DFT results

r²SCAN run on CaTa2O6 [Pm-3] finished: average Bader volume of Ca = 11.9 Å^3, average Bader volume of Ta = 8.9 Å^3, average Bader volume of O = 14.4 Å^3
r²SCAN run on ScNiAs [P6₃mc] finished: Sc 3d PDOS at EF (states/eV/Sc atom) = 0.13, Ni 3d PDOS at EF (states/eV/Ni atom) = 0.060, As 4s PDOS at EF (states/eV/As atom) = 0.003, As 4p PDOS at EF (states/eV/As atom) = 0.047
r2SCAN+rVV10 run on Ba(OH)Cl·2H2O [P4/nmm] finished: Ba 5p electron count per atom (filled states) = 6.0, DOS-weighted average of E − E_VBM over occupied Ba 5p states = -10.29 eV, O 2p electron count per atom (filled states) = 5.1, DOS-weighted average of E − E_VBM over occupied O 2p states = -2.63 eV, H 1s electron count per atom (filled states) = 0.4, DOS-weighted average of E − E_VBM over occupied H 1s states = -5.96 eV
r²SCAN run on Ta₁₄VW [Cmmm] finished: Ta 5d electron count per atom (filled states) = 4.0, Ta 5d-band center vs. EF (occupied states) = -1.79 eV, V 3d electron count per atom (filled states) = 3.8, V 3d-band center vs. EF (occupied states) = -1.46 eV, W 5d electron count per atom (filled states) = 5.1, W 5d-band center vs. EF (occupied states) = -1.96 eV
r²SCAN run on RhIrO₄ [Cmmm] finished: average spin moment per Ir atom including induced moments = 0.47 μ_B
r²SCAN run on Zr₅Ge₂Sb [I4/mcm] finished: reflectance (λ = 450 nm) = 43 %, reflectance (λ = 550 nm) = 45 %, reflectance (λ = 633 nm) = 47 %, reflectance (λ = 650 nm) = 47 %
r2SCAN+rVV10 run on AuGeTe [Pmn21] finished: stiffness coefficient c11 = 117 GPa, stiffness coefficient c12 = 20.6 GPa, stiffness coefficient c13 = 45.7 GPa, stiffness coefficient c22 = 34.9 GPa, stiffness coefficient c23 = 24.3 GPa, stiffness coefficient c33 = 65.9 GPa
r2SCAN+rVV10 run on La₂GaSb₄ [P4̄m2] finished: reflectance dip wavelength = 670 nm, reflectivity at the bottom of the spectral dip = 42 %
r²SCAN run on HfNi₂B₂ [I4/mmm] finished: stiffness coefficient c11 = 401 GPa, stiffness coefficient c12 = 186 GPa, stiffness coefficient c13 = 164 GPa, stiffness coefficient c33 = 456 GPa, stiffness coefficient c44 = 181 GPa, stiffness coefficient c66 = 199 GPa
r²SCAN run on rubidium tetrafluoroaluminate [Pmmn] finished: mean atomic volume = 13.6 Å³ per atom [measured: volume = 13.51 Å³/atom (diffraction)]
r²SCAN run on Sc₃Pt₃Zn [Cmcm] finished: mean net atomic charge of Sc from Bader analysis = 1.65 e, mean net atomic charge of Pt from Bader analysis = -1.72 e, mean net atomic charge of Zn from Bader analysis = 0.22 e
HSE06 run on BaIr₂AsP [I4mm] finished: calculated Eg = 0.00 eV
r2SCAN+rVV10 shifted to the HSE06 gap run on K₃Bi₃ZrS₈ [R3̄m] finished: long-wavelength limit of the optical refractive index n∞ = 2.66, ε∞ = 7.06, real part of the complex refractive index at 589 nm = 2.98, birefringence in the long-wavelength limit = 0.380, 589 nm birefringence = 0.616, lowest photon energy with direct absorption coefficient α_dir ≥ 1 μm⁻¹ = 2.83 eV
r2SCAN+U run on CaNiTi₂O₆ [C2/c] finished: magnetic moment = 0.20 μB/atom
r²SCAN run on ZrRh₄Zn₂Si [P4/mmm] finished: interband ε2 at 0.5 eV = 13, interband ε2 at 0.75 eV = 43, interband ε2 at 1 eV = 31, interband ε2 at 1.25 eV = 25, interband ε2 at 1.5 eV = 24, interband ε2 at 2 eV = 22
r2SCAN+U run on Rb3Cu2F7 [I4/mmm] finished: mean net atomic charge of Rb from Bader analysis = 0.90 e, mean net atomic charge of Cu from Bader analysis = 1.44 e, mean net atomic charge of F from Bader analysis = -0.80 e
r²SCAN run on ScGeO [P4/nmm] finished: O 2p electron count per atom (filled states) = 4.9, O 2p-band center vs. EF (occupied states) = -5.18 eV
r2SCAN+U run on ferric arsenate [Imma] finished: Fe 3d electron count per atom (filled states) = 5.6, DOS-weighted average of E − E_VBM over occupied Fe 3d states = -5.77 eV, As 4s electron count per atom (filled states) = 0.5, DOS-weighted average of E − E_VBM over occupied As 4s states = -8.76 eV, As 4p electron count per atom (filled states) = 1.2, DOS-weighted average of E − E_VBM over occupied As 4p states = -4.78 eV
r²SCAN run on Sc2Ga [P63/mmc] finished: electric field gradient Vzz at Ga = 2.44 ×10²¹ V/m², asymmetry parameter η of the Ga EFG tensor = 0.01, Ga NQCC (absolute value) = 10.1 MHz, highest Ga NQR frequency = 5.05 MHz
r²SCAN run on Sc₂Mg₂Rh₃ [R3̄m] finished: bulk elastic modulus = 100 GPa
r2SCAN+rVV10 run on La₂BiTe [R3̄m] finished: DOS(EF) = 0.46 per eV per atom
r²SCAN run on Ba3Pd7Al2 [R-3m] finished: DOS(EF) = 0.36 per eV per atom
r²SCAN run on Mn2CrSi [Fm-3m] finished: DOS(EF) = 0.94 per eV per atom
r²SCAN run on Ca₃Zn₄Si₄ [Immm] finished: shear modulus G = 51.0 GPa, modulus of elasticity = 123 GPa, Poisson ratio = 0.20, crystallographic density Dx = 3.83 g/cm³, K = 67.3 GPa, universal elastic anisotropy (AU) = 0.35
r2SCAN+rVV10 run on C₂₄H₂₆N₄O₄ [P1̄] finished: hole effective mass at 8° from the a axis = 6.1 m₀, effective mass of holes at an angle of 11° to [011] = 34 m₀
r2SCAN+rVV10 shifted to the HSE06 gap run on Li₃Ba₂US₆ [C2/m] finished: RI at 589 nm (45° from the c axis) = 2.27, real part of the refractive index for E ∥ b at 589 nm = 2.30, index of refraction at 24° to the a-axis for a wavelength of 589 nm = 2.30
r²SCAN run on TiTaMnRu [P4mm] finished: absorptive part ε2 of the interband dielectric function averaged from 800 to 2500 nm = 19
r2SCAN+U shifted to the HSE06 gap run on Ra₃MnO₅ [I4/mcm] finished: long-wavelength limit of the optical refractive index n∞ = 2.00, ε∞ = 4.01, real part of the complex refractive index at 589 nm = 2.07, birefringence in the long-wavelength limit = 0.059, 589 nm birefringence = 0.066, lowest photon energy with direct absorption coefficient α_dir ≥ 1 μm⁻¹ = 2.72 eV
r2SCAN+rVV10 run on C₁₀H₃₀N₄NiO₆ [P1̄] finished: bulk modulus divided by modulus of rigidity = 2.65, P-wave velocity VP = 3.89 km s⁻¹, vt = 1.95 km s⁻¹, average acoustic velocity = 2.19 km s⁻¹, Debye temperature = 329 K, κL,min = 1.1 W/(m K)
r²SCAN run on LaIr₃Ga₂ [P6/mmm] finished: La 5d PDOS at EF (states/eV/La atom) = 0.52, La 4f PDOS at EF (states/eV/La atom) = 0.084, Ir 5d PDOS at EF (states/eV/Ir atom) = 0.59, Ga 4s PDOS at EF (states/eV/Ga atom) = 0.033, Ga 4p PDOS at EF (states/eV/Ga atom) = 0.31
r²SCAN run on Gd₃WO₆(BO₃) [P6₃] finished: B 2p electron count per atom (filled states) = 1.0, DOS-weighted average of E − E_VBM over occupied B 2p states = -4.34 eV, O 2p electron count per atom (filled states) = 4.9, DOS-weighted average of E − E_VBM over occupied O 2p states = -2.16 eV
r²SCAN run on Zr5O2 [C2/c] finished: ratio of absorption cross-section to particle volume for a small sphere suspended in water at wavelengths of 400 to 700 nm = 14 μm²/μm³, ratio of absorption cross-section to particle volume for a small sphere suspended in water at wavelengths of 700 to 1350 nm = 5.0 μm²/μm³